Calculated properties

Formula & Space group & System & Functional & Remark & Result & expt. \\
\hline
Ruddlesden-Popper Ba2ZrO4 & I4/mmm & S substituting for O (next to 2 Zr), 1 in 20 & HSEsol & - & theoretical maximum gap around the Fermi energy 4.118 eV; theoretical highest occupied to lowest unoccupied eigenvalue gap 4.118 eV & - \\
Cs$_3$H$_2$Br & #164 & - & PBEsol & - & theoretical maximum gap around the Fermi energy 2.559 eV; theoretical highest occupied to lowest unoccupied eigenvalue gap 2.559 eV & - \\
AgAlO2 & P63/mmc & Se substituting for O, 1 in 16 & SCAN & - & theoretical maximum gap around the Fermi energy 1.520 eV; theoretical highest occupied to lowest unoccupied eigenvalue gap 1.520 eV & undoped AgAlO2 (Pna21): band gap = 2.95 eV (powder) \\
HfSeHBr & - & neutral hafnium vacancy defect ($\mathrm{Vac_{Hf}}$) in a sheet, 36-atom cell & HISS & - & theoretical maximum gap around the Fermi energy 2.296 eV; theoretical highest occupied to lowest unoccupied eigenvalue gap 1.204 eV & - \\
BaH$_2$O$_7$Br$_2$ & #15 & neutral interstitial oxygen ($\mathrm{O_{i}}$), 24-atom cell & HSE06 & doubtful & theoretical maximum gap around the Fermi energy 5.867 eV; theoretical highest occupied to lowest unoccupied eigenvalue gap 5.867 eV & - \\
ZnSe & Cm & Mg substituting for Zn (site 3 of 6), 1 in 18 & HSE06 & - & theoretical maximum gap around the Fermi energy 2.490 eV; theoretical highest occupied to lowest unoccupied eigenvalue gap 2.490 eV & undoped ZnSe (F-43m): band gap = 2.8 eV (0 K) \\
ordered In$_{0.4}$Ga$_{0.4}$Al$_{0.2}$N & #119 & neutral hydrogen in an interstitial position ($\mathrm{H_{i}}$), 50-atom cell & LDA & - & theoretical maximum gap around the Fermi energy 0.830 eV; theoretical highest occupied to lowest unoccupied eigenvalue gap 0.000 eV & - \\
FrAuCl$_3$ & #139 & zinc replacing gold ($\mathrm{Zn_{Au}}$) (4-fold site), 1 in 8 & HSEsol & - & theoretical maximum gap around the Fermi energy 1.536 eV; theoretical highest occupied to lowest unoccupied eigenvalue gap 0.000 eV; maximum site-projected spin moment 0.201 μB & - \\
MgZn$_2$Te$_3$ & #36 & - & HSE06 & - & theoretical maximum gap around the Fermi energy 2.396 eV; theoretical highest occupied to lowest unoccupied eigenvalue gap 2.396 eV & - \\
β′-molybdenum trioxide & - & tellurium replacing molybdenum ($\mathrm{Te_{Mo}}$) (site 1 of 2), 1 in 8 & HSE06 & doubtful: the cell isn't fully relaxed & theoretical maximum gap around the Fermi energy 2.945 eV; theoretical highest occupied to lowest unoccupied eigenvalue gap 2.945 eV & undoped MoO3 (Pnma): band gap = 2.9 eV (crystalline) \\
β-indium monoselenide & #194 & mercury replacing indium ($\mathrm{Hg_{In}}$), 1 in 16 & HSE06+D3(BJ) & - & theoretical maximum gap around the Fermi energy 0.793 eV; theoretical highest occupied to lowest unoccupied eigenvalue gap 0.000 eV & undoped InSe (P63/mmc): band gap = 1.34 eV (12 K, photoluminescence) \\
gallium selenide & - & tellurium replacing selenium ($\mathrm{Te_{Se}}$) (site 1 of 3) in a sheet, 1 in 18 & PBEsol+D3(BJ) & - & theoretical maximum gap around the Fermi energy 1.775 eV; theoretical highest occupied to lowest unoccupied eigenvalue gap 1.775 eV & - \\
SrUO4 & R-3m & Se substituting for O (10-fold site), 1 in 16 & TPSSh & - & theoretical maximum gap around the Fermi energy 2.508 eV; theoretical highest occupied to lowest unoccupied eigenvalue gap 2.508 eV & - \\
NaPS$_3$ & #11 & - & HSE06 & - & theoretical maximum gap around the Fermi energy 3.218 eV; theoretical highest occupied to lowest unoccupied eigenvalue gap 3.218 eV & - \\
InGa$_2$P$_3$ & #31 & germanium replacing phosphorus ($\mathrm{Ge_{P}}$) (next to 1 Ga and 3 In), 1 in 12 & HSE06 & - & theoretical maximum gap around the Fermi energy 1.026 eV; theoretical highest occupied to lowest unoccupied eigenvalue gap 0.000 eV & - \\
Hf$_4$SnSe$_{10}$ & #12 & neutral selenium vacancy defect ($\mathrm{Vac_{Se}}$) (site 3 of 5), 30-atom cell & HSE06+D3(BJ) & - & theoretical maximum gap around the Fermi energy 0.450 eV; theoretical highest occupied to lowest unoccupied eigenvalue gap 0.182 eV & - \\
strontium nickel tungstate & #87 & iron replacing nickel ($\mathrm{Fe_{Ni}}$), 1 in 4 & PBEsol & doubtful & theoretical maximum gap around the Fermi energy 0.227 eV & undoped Sr2NiWO6 (I4/m): band gap = 3.17 eV (powder, diffuse reflectance) \\
Mg$_3$Cd$_3$S$_2$Se$_4$ & #156 & chlorine replacing sulfur ($\mathrm{Cl_{S}}$) (next to 4 Mg), 1 in 8 & HSE06 & - & theoretical maximum gap around the Fermi energy 1.777 eV; theoretical highest occupied to lowest unoccupied eigenvalue gap 0.000 eV & - \\
strontium hexaboride & #221 & calcium replacing strontium ($\mathrm{Ca_{Sr}}$), 1 in 8 & HSE06 & - & theoretical maximum gap around the Fermi energy 0.418 eV; theoretical highest occupied to lowest unoccupied eigenvalue gap 0.418 eV & undoped SrB6 (cubic hexaboride (CaB6 type), Pm-3m): band gap = 1.0 eV (20 K, ARPES) \\
glaserite K$_{1.5}$Na$_{0.5}$SO$_4$ & - & neutral sulfur vacancy defect ($\mathrm{Vac_{S}}$), 28-atom cell & HSE06@PBE & doubtful & theoretical maximum gap around the Fermi energy 3.216 eV & - \\
ordered Hg$_{0.5}$Zn$_{0.5}$S$_{0.5}$Te$_{0.5}$ & #3 & antimony replacing tellurium ($\mathrm{Sb_{Te}}$) (next to 1 Hg and 3 Zn), 16.7% Sb & mBEEF & - & theoretical maximum gap around the Fermi energy 0.693 eV; theoretical highest occupied to lowest unoccupied eigenvalue gap 0.000 eV & - \\
Na$_2$TlInS$_4$ & #10 & neutral sodium vacancy defect ($\mathrm{Vac_{Na}}$) (site 2 of 2), 32-atom cell & r2SCAN & - & theoretical maximum gap around the Fermi energy 1.069 eV; theoretical highest occupied to lowest unoccupied eigenvalue gap 0.000 eV & - \\
Ag$_2$CdO$_4$ & #15 & - & RS-DDH & - & theoretical maximum gap around the Fermi energy 1.907 eV; theoretical highest occupied to lowest unoccupied eigenvalue gap 1.907 eV & - \\
stannite-type copper cadmium tin selenide & - & - & HISS & doubtful & theoretical maximum gap around the Fermi energy 1.217 eV & band gap = 0.94 eV (stannite, direct) \\